Simulation summary

| Formula | Space group | Case | experiment | Functional | Remark | Result |
|---|---|---|---|---|---|---|
| B3CNb2Zr4 | C2 | - | - | DFT (PBEsol) | - | atomic volume 15 Å^3/atom |
| CPbSi6 | P-42m | - | - | DFT (r2SCAN) | - | atomic volume 19 Å^3/atom |
| B2GaP2Sb | P3m1 | - | - | PBEsol on HSE06 bands + SOC | - | direction-averaged μe at 300 K 299.3 cm²/(V s); μn (⊥ c, T = 300 K) 310.7 cm²/(V s); electron mobility along the c axis at 300 K 276.4 cm²/(V s); hole mobility μh at 300 K (averaged over directions) 1508 cm²/(V s); μh in the basal plane at 300 K 2031 cm²/(V s); hole mobility along the c axis at 300 K 461.4 cm²/(V s) |
| S4Sc3Y | Pm-3m | - | - | revTPSS | - | enthalpy of formation -2.0 eV per atom |
| Pd3Zn | Pmmm | - | - | rev-vdW-DF2 | doubtful: the average over energy may be far from the value at the Fermi level itself, and can even change the other way | density of states within about 0.2 eV of the Fermi energy 1.004 states/eV per atom |
| GaN3Sc2 | Pmmn | - | - | B1WC | - | theoretical energy gap 1.8 eV |
| OTi6 | P-31m | +1.2% uniaxial strain parallel to [0001] | unstrained OTi6 (P-31m): volume 15.43 Å³/atom (diffraction) | r2SCAN+rVV10 | - | atomic volume 15 Å^3/atom |
| Y4Au3Li | P4/mmm | - | - | hybrid DFT (HSE06) | - | density of states within about 0.2 eV of the Fermi energy 0.472 states/eV per atom |
| HfS3Se7Ti4 | P3m1 | cell parameters taken from HfSn4S3Se7 | - | PBEsol+DMFT | - | largest long-lived d-shell local moment in the paramagnetic state 0.047 μ_B; max. d-shell μ_inst 1.434 μ_B |
| Hf2Ir6Pt3Zr | C2/m | +1.5% (001) biaxial strain | - | DFT (r2SCAN) | - | wavenumber of the lowest-lying optical phonon at the Brillouin zone centre (negative if imaginary) 85.51 cm^-1 |
| Al3Ir2NiTi3 | P-62m | +1.5% (0001) biaxial strain | - | DFT (PBEsol) | without LO-TO splitting | maximum zone-center phonon frequency (no LO-TO splitting) 359 cm^-1 |
| Ag2I6Te | R-3 | - | - | rVV10 | - | harmonic mean of the directional hole effective masses 0.894 m_e; isotropic shear modulus μ (Hill approximation) 8.14 GPa; Young's modulus (Voigt–Reuss–Hill average) 21.67 GPa; elastic stiffness c11 36.45 GPa; elastic stiffness c12 17.43 GPa |
| AgBeCuGeS4 | I-4 | - | - | DFT-LDA | doubtful: it includes the strain energy of another functional's geometry | enthalpy of formation -0.5 eV per atom |
| La2O3 | R-3 | - | La2O3 (P-3m1): highest zone-centre phonon 408 cm⁻¹ (single crystal, Raman spectroscopy) | DFT (r2SCAN) | without LO-TO splitting | maximum zone-center phonon frequency (no LO-TO splitting) 542 cm^-1 |
| AlSiTe3 | C2/m | +1% (001) biaxial strain | - | GLLB-SC | - | theoretical energy gap 2.1 eV |
| AlB4Mo | P6/mmm | - | - | HSE12s | - | density of states within about 0.2 eV of the Fermi energy 0.275 states/eV per atom |